InGaAsSb (R3m), (11-20) surface, 4.3 Å film; PBE; ionization energy 4.87 eV
MnP-type NiSi (Pnma), (001) surface, 5.5 Å film; PBE; work function φ 4.17 eV; vs measured: NiSi (Pnma): work function 4.82 eV
MoTiSSe3 (P3m1), neutral Se monovacancy (site 5 of 6), 36 atoms per supercell; GFN1-xTB (tight binding) (remark: doubtful: it relaxed to a cell whose proportions differ from the given one's by over 8%); N(E) within ~0.4 eV of EF 0.566 states/eV per atom
nickeline (nickel arsenide) (P63/mmc), (10-10)-oriented surface, 12.7 Å thick film; optB88-vdW (remark: doubtful: it includes the strain energy of another functional's geometry); surface energy γ 1.01 J/m^2
BaNaP (P-62m), (10-10)-oriented surface, 20.4 Å thick film; PBEsol; ionization energy 2.37 eV
BiSbI6, atomically thin sheet; PBE; ionization energy 6.35 eV
InAgAu3 (P3m1), (11-20)-oriented surface, 4.6 Å thick film; PBE; surface energy γ 0.62 J/m^2
Sc2V (P-6m2), (11-20) surface, 9.4 Å film; PBEsol; net magnetic moment μ 0.56 μ_B/atom
rutile-type tungsten dioxide; PW91; N(E) within ~0.2 eV of EF 0.262 states/eV per atom
Cu2InGaO4 (P-3m1), Hg substituting for Ga, 1 in 4; PET-OMAD-S+D3(BJ) (machine-learned potential); ΔE_sub 4.26 eV
IrTiSi2 (P21/m), neutral Ti monovacancy, relative to the pure elements, supercell of 32 atoms; r2SCAN; E_form 1.22 eV
TiGeO4 (P-421m), (001)-oriented surface, 11.8 Å thick film; r2SCAN; calculated Eg 2.06 eV
Tl3Cl2I (P-6m2); MACE-MPA-0 (machine-learned potential); lowest q = 0 optical phonon frequency ν_opt (minus sign if imaginary) 18.72 cm-1
L12 PtFe3 (Pm-3m), (111)-oriented surface, 6.4 Å thick film; PBEsol; net magnetic moment μ 2.21 μ_B/atom
FeLiP (P4/nmm), (100)-oriented surface, 5.5 Å thick film; LDA (remark: doubtful); work function φ 4.51 eV
titanium disilicide (TiSi2), (001) thin film, roughly 7 Å in thickness, outermost Si sites occupied by Al; PBEsol; mean nearest-neighbour distance 2.538 Å; vertical height h between the lowest and highest atoms 5.873 Å; substituent–host NN distance in the slab 2.560 Å
orthorhombic palladium diselenide (Pbca), neutral Se-on-Pd antisite, 24 atoms per supercell; r2SCAN (remark: doubtful: the average over energy may be far from the value at the Fermi level itself, and can even change the other way); N(E) within ~0.4 eV of EF 0.546 states/eV per atom
CuNi2Ir (Pmmm); PBEsol; N(E) within ~0.2 eV of EF 1.411 states/eV per atom; average electron speed at the Fermi level 2.042 10⁵ m/s
1T-lithium titanium disulfide; r2SCAN; calculated Eg 0.00 eV
HfZrTi2S8 (P3m1), neutral H interstitial, 36-atom cell; PBE (remark: doubtful); total magnetization of the cell 0.000 Bohr magnetons; largest atomic spin magnetic moment 0.000 Bohr magnetons
indium arsenide (InAs); r2SCAN; atomic volume 28.5 A^3/atom; vs measured: volume 27.79 Å³/atom (diffraction)
CoSc3C4 (Immm), (100)-oriented surface, 5.1 Å thick film; LDA; N(E) within ~0.2 eV of EF 0.931 states/eV per atom
Ga2In3P2As3 (R3m), neutral P-on-Ga antisite (next to 4 As), relative to the pure elements, supercell of 30 atoms; r2SCAN; E_form 2.65 eV
Hf2GeSi3 (C2); PBE; N(E) within ~0.4 eV of EF 0.309 states/eV per atom
Z phase (CrNbN), neutral Cr monovacancy, 24 atoms per supercell; PBE; N(E) within ~0.4 eV of EF 0.495 states/eV per atom
Ti6ZrHfN8 (Amm2); PBEsol (remark: doubtful: it includes the strain energy of another functional's geometry); ΔHf -1.92 eV per atom
Cd2ZnSSe2 (Cm), (010) surface, 8.4 Å film; RPBE; ionization energy 5.75 eV
InGa3As2Sb2 (P3m1); PET-MAD-S 1.6 (machine-learned potential); bulk elastic modulus 52 GPa
HgY (Pm-3m), (110)-oriented surface, 7.8 Å thick film; r2SCAN; surface energy γ 1.01 J/m^2
FePdSi4 (R-3m); r2SCAN+rVV10 (remark: doubtful: it includes the strain energy of another functional's geometry); ΔHf -0.21 eV per atom
NiAs-type SnIr, (11-20)-oriented surface, 6.1 Å thick film; PBE; work function φ 4.68 eV
PdPtFe2 (Pmmm); PBEsol; ΔHf -0.12 eV per atom